DFT results

Formula	Symmetry	Functional	Volume [Å³ per atom]	experiment
Ag4V2O7	Pbca	r2SCAN+rVV10	13.2	-
cubic BaF2	-	RPBE	21.4	volume = 19.86 Å³/atom (diffraction)